Calculated properties

At the r²SCAN+rVV10 level, HgSbP in P3m1, no. 156 shows a total magnetic moment per atom of 0.00 μB per atom. At the r²SCAN level, SrCu2Sn2 (100) in C2/m, no. 12 shows a workfunction of 1.89 eV. According to r²SCAN, TiVMo2 in Fm-3m, no. 225 has a bulk modulus K of 207 GPa. According to r²SCAN, HgCd4O5 in R-3m has a total magnetic moment per atom of 0.00 μB per atom. At the r²SCAN level, Li2CaHfF8 in I-4, no. 82 shows an atomic volume of 11.3 Å3/atom. In experiments on it, the volume is 11.43 Å³/atom (diffraction). At the r²SCAN+rVV10 level, TaCd7Zn8Sn16Sb32 in P-4, no. 81 shows a calculated energy band gap of 0.00 eV. At the r²SCAN level, Pd3Bi2S2 in I213, no. 199 shows a ρ of 9.02 g cm⁻³, an energy relative to competing phases of -2 meV/atom, a cohesive energy of the solid of 3.64 eV/atom and a density of states at the Fermi level of 0.22 per eV per atom. According to the study of a defect (r²SCAN+rVV10, against HSE06's band edges, with one trapped carrier's self-interaction removed), a Li substitutional on Mg (Li_Mg) in Mg2TeSe in R3m, no. 160 has a ΔHf of the defect at EF = E_VBM + Eg/2 in its most favorable growth limit of 0.39 eV. According to DD-r²SCANH with spin-orbit coupling, Mg4CdSe5 in P3m1, no. 156 has a difference between the lowest direct and fundamental band gaps (E_dir − Eg) in DD-r2SCANH of 0.00 eV. According to r²SCAN+rVV10, interstitial Cl (Cl_i) in Sc3SbTe3 in I4132, no. 214 has a single-atom chlorine binding energy in the host of -0.27 eV, an excess volume of the cell with one added Cl atom over the pristine cell of 24.0 Å³ and a net spin moment change of the simulation cell after inserting one chlorine atom of 0.00 μB. At the r²SCAN+rVV10 level, Sc3Cu2Ga (01-14) in P-3m1, no. 164 shows a workfunction of 3.90 eV. According to r²SCAN, orthorhombic Y2Mo3O12 in Pbcn, no. 60 has a calculated energy band gap of 4.42 eV. Experimentally, Y2Mo3O12 (phase not stated) has an optical gap of 4.1 eV (undoped, sol-gel sample, absorbs water, optical absorption). At the r²SCAN level, W15RhB16 in C2 shows a ρ of 15.23 g cm⁻³, an energy relative to competing phases of 39 meV/atom, a cohesive energy of the solid of 7.34 eV/atom and a density of states at the Fermi level of 0.35 per eV per atom. According to DD-RSH-CAM with spin-orbit coupling, KNb3O8 in P21/m, no. 11 has a calculated energy band gap of 6.60 eV. Measurements on KNb3O8 (Cmcm) find an optical gap of 3.06 eV (solid-state synthesis, photocatalyst powder). At the r²SCAN level, LiCu2Si (110) in Fm-3m, no. 225 shows a workfunction of 4.14 eV. At the HSE level, Sc12Al11AsN24 in Pm, no. 6 shows a calculated fundamental gap including spin–orbit effects of 2.50 eV, a ρ of 3.56 g cm⁻³ and an energy relative to competing phases of 238 meV/atom. According to a search for surface states (r²SCAN), Bi2Pt2O7 pyrochlore (remark: may differ on a face or cut of like energy) has a calculated energy range of the band gap covered by surface states of 1.05 eV. According to r²SCAN, LiPt6Zn2 in P42/mnm, no. 136 has a total magnetic moment per atom of 0.00 μB per atom. At the r²SCAN level, YCu4Ga in Cmmm shows a calculated energy band gap of 0.00 eV. According to r²SCAN, Pb2HfF8 in C2/m, no. 12 has an atomic volume of 16.9 Å3/atom. According to the study of doping limits (r²SCAN, against HSE06's band edges), Ba4TiP4 in P-43n has an n-type Fermi-level pinning position below the conduction band edge of -0.08 eV, a p-type pinning level E_pin − E_VBM of 0.22 eV and a doping limit (lesser of n-type and p-type) of -0.08 eV. According to the study of adsorption in HSE06+D4 (starting from r²SCAN's structures), ZrTaNi6 (0001) in P-6m2, no. 187 (remark: on one of two sides that nearly tie) has a H adsorption energy (HSE06+D4) of -0.92 eV, a S adsorption energy (HSE06+D4) of -2.83 eV and an E_ads(H) − E_ads(S) (HSE06+D4) of 1.91 eV. At the r²SCAN+rVV10 level, BiAsTe3 in P21/m, no. 11 shows a hole effective mass in the heaviest direction of 2.17 m0, a separation ΔE between the top valence band and the next lower band at the hole band edge of 0.42 eV, a smallest energy separation to the next band among states near the valence band maximum of 0.16 eV and an absolute VBM offset between spin channels of 0.00 eV. At the r²SCAN level, LaAuO3 in C2/m shows an E_f of -2.06 eV/atom. According to r²SCAN, Ba8Sr23RuO32 in Pmmm, no. 47 has a ρ of 5.30 g cm⁻³, an energy relative to competing phases of 94 meV/atom and a cohesive energy of the solid of 5.19 eV/atom. According to r²SCAN, FeIrO4 in Cmmm, no. 65 has a total magnetic moment per atom of 0.52 μB per atom. At the r²SCAN level, a dilute Ta solute in Rh7Ir3 in C2/m, no. 12 shows a solution energy of Ta of -2.37 eV, a solution energy of Ta at the solubility limit of 0.45 eV and a change in supercell volume due to one Ta atom of 3.6 Å³. According to r²SCAN, Sc6Rh7Al16 in Fm-3m, no. 225 has a calculated energy band gap of 0.00 eV. According to a hydrogen-like model (on r²SCAN's band mass), interstitial H (H_i) in bixbyite In2O3 in Ia-3, no. 206 (remark: a hydrogen-like estimate) has a donor level below the CBM (HSE06) of 0.03 eV and a HSE06 depth of the defect's deepest level from the nearer band edge of 0.03 eV. At the r²SCAN+rVV10 level, K3SnTe3 in P21/c shows a total magnetic moment per atom of 0.00 μB per atom. At the r²SCAN level, La2TiPd9 in P4/mmm shows a bulk modulus K of 136 GPa. At the r²SCAN+rVV10 level, Li2Tl2SnTe4 in Fmm2, no. 42 shows a G-modulus of 14 GPa and a Young's modulus (Y) of 35 GPa.